w-boron nitride (P63mc, no. 186), +1% biaxial strain in the (10-10) plane by DFT (LDA) => average volume per atom 6 Å³/atom; vs measured: unstrained BN (F-43m): volume 5.91 Å³/atom (diffraction)
monoclinic Ge3Pt4Si (Pm, no. 6) by DFT-PBE => average volume per atom 17 Å³/atom
orthorhombic C2TaZr (Pmm2, no. 25), -2.25% biaxial strain in the (001) plane by DFT-PBEsol => average volume per atom 11 Å³/atom
cubic Mg3Te4Zn (P-43m, no. 215), -1% biaxial strain in the (111) plane by DFT-PBE => average volume per atom 33 Å³/atom
orthorhombic CoMnNi5Pt (Pmmm, no. 47) by SevenNet-0 (machine-learned potential) => average volume per atom 12 Å³/atom
orthorhombic Cd3Mg2O5 (Imm2, no. 44) by DFT-r2SCAN => average volume per atom 14 Å³/atom
trigonal NbSSeTaTe2 (P3m1, no. 156), at 4 GPa by rev-vdW-DF2 => average volume per atom 22 Å³/atom
PtPd2NiSi4 (Pm), -1% uniaxial strain along [100] by DFT-PBEsol => average volume per atom 14 Å³/atom
orthorhombic SSeSn2 (Pmm2, no. 25), -0.5% uniaxial strain along [010] by DFT-PBE => average volume per atom 27 Å³/atom
SnGeSi4 (P3m1), +1.5% uniaxial strain along [1-100] by DFT-r2SCAN => average volume per atom 23 Å³/atom
PbSiGe2 (R3m), -2% biaxial strain in the (11-20) plane by DFT-PBE => average volume per atom 27 Å³/atom
orthorhombic perovskite rubidium niobate, -1.5% biaxial strain in the (001) plane by DFT-PBEsol => average volume per atom 13 Å³/atom; vs measured: unstrained RbNbO3 (Amm2): volume 13.63 Å³/atom (300 K, diffraction)
ZnSn2O5 (Cmcm) by rigid-ion Morse (force field) => average volume per atom 13 Å³/atom
rhombohedral Si7Sn (R3, no. 146) by GFN1-xTB (tight binding) => average volume per atom 21 Å³/atom
C15 ZrV2 (Fd-3m) by DFT (LDA) => average volume per atom 15 Å³/atom; vs measured: volume 17.01 Å³/atom (diffraction)
HfZrC2 (R-3m), +1% biaxial strain in the (0001) plane by PET-MAD-S 1.6 (machine-learned potential) => average volume per atom 13 Å³/atom
tetragonal Ba2O6PTa (P4/mmm, no. 123) by DFT-r2SCAN => average volume per atom 14 Å³/atom
trigonal S2SeTeZn4 (P3m1, no. 156), P3m1 order with 30% unlike pairs by PET-MAD-S 1.6+D3(BJ) (machine-learned potential) => average volume per atom 22 Å³/atom
orthorhombic FeMnNi2P2 (Pmn21, no. 31), +1% biaxial strain in the (001) plane by DFT-PBEsol => average volume per atom 11 Å³/atom
Ga2AlN3 (Immm) by optB88-vdW => average volume per atom 9 Å³/atom
cubic AlMo6Pt (Pm-3, no. 200) by DFT-PBE => average volume per atom 16 Å³/atom
orthorhombic NbO4V (Cmmm, no. 65), +2.4% uniaxial strain along [100] by DFT-PBEsol => average volume per atom 11 Å³/atom
InGaP2 (P3m1) by DFT-PBEsol => average volume per atom 23 Å³/atom
tetragonal CuMnN2Tl (P-4m2, no. 115) by DFT-PBEsol => average volume per atom 16 Å³/atom